formula, symmetry, case, method, remark, calculated band gap [eV], measured
monoclinic MgCdZnO₃, "Cm, no. 8", "Cm ordering, 50% unlike pairs", DFT-PBEsol, -, 0.75, -
SnC, P63mc, -3% uniaxial strain along [1-100], GLLB-SC, -, 1.25, -
rhombohedral Al₅PSb₄, "R3m, no. 160", -, SCAN, -, 0.50, -
tetragonal Cd₂InPO₂, "I4/mmm, no. 139", -, DFT-PBEsol, -, 0.00, -
CaH₄MgO₄, -, "sheet, at the lattice parameters of CaH₄CdO₄", optB88-vdW, -, 3.87, -
tetragonal SnPbSi₂Ge₄, "I4̄, no. 82", "+2% (001) biaxial strain, out-of-plane dimension fixed", DFT-HSE06, "doubtful: the step to a band edge, which was taken from another method's bands, may not hold here", 0.00, -
Ca2MgZn3O6, R3, -, PBE+D3(BJ), -, 1.71, -
hexagonal bismuth telluride chloride, "P6₃mc, no. 186", -, GW (G0W0 from PBE), -, 1.75, "band gap 0.7 eV (polar hexagonal layered, optical spectroscopy)"
wurtzite indium(III) phosphide, -, at a pressure of 1 GPa, HSE06@PBE, -, 1.24, "InP (P63mc): band gap 1.42 eV (nanostructure, 300 K, photoluminescence)"
tetragonal B₂Te₅, "I4/m, no. 87", -, PW91, -, 0.77, -
double hexagonal close-packed lanthanum metal, -, initial space group P63/mmc, DFT-PBE, -, 0.00, "band gap 0 eV (a metal, no gap)"
orthorhombic silicon dioxide, "Ama2, no. 40", -, GLLB-SC, -, 10.08, SiO2 (phase not stated): band gap 9.0 eV (indirect)
KLaSn2O6, Amm2, at 4 GPa, PBE0, -, 3.71, -
CsCl-type MnPd, -, -, optB88-vdW, not the ground state, 0.00, "MnPd (P4/mmm): band gap 0 eV (metallic, no gap)"
trigonal W₃MoS₂Se₆, "P3m1, no. 156", under uniaxial strain of -3% in the [11̄00] direction, HSE06@PBE, -, 1.10, -
trigonal Cd₅ZnS₅Se, "P3m1, no. 156", -, HSE06@PBE, -, 1.67, -
rhombohedral scandium(III) oxide, "R3̄c, no. 167", -, DFT-HSE06, -, 6.06, Sc2O3 (Ia-3): band gap 6.0 eV (approximate)
triclinic Zn₄SiGe₃N₈, "P1, no. 1", under uniaxial strain of +2.4% in the [010] direction, PBE0@PBE, -, 4.06, -
rhombohedral nickel monoxide, "R3̄m, no. 166", +2% (112̄0) biaxial strain, DFT-PBEsol, -, 0.65, "unstrained NiO (R-3m): band gap 4.0 eV (powder, O K-edge x-ray emission and absorption)"
orthorhombic MgFeF₄, "Cmmm, no. 65", under uniaxial strain of -1.5% in the [001] direction, DFT-PBE, -, 0.00, -
In2PAs, Pmn21, -1% uniaxial strain along [100], DFT-PBE, -, 0.00, -
monoclinic Pb₃Zr₂TiO₉, "Pm, no. 6", -1.6% (010) biaxial strain, DFT-r2SCAN, -, 2.97, -
trigonal CoCu₃Al₄, "P3m1, no. 156", -, LAK, -, 0.00, -
monoclinic Li₂CuTeS₃I, "Cm, no. 8", "+2% (010) biaxial strain, out-of-plane dimension fixed", DFT-PBEsol, -, 0.93, -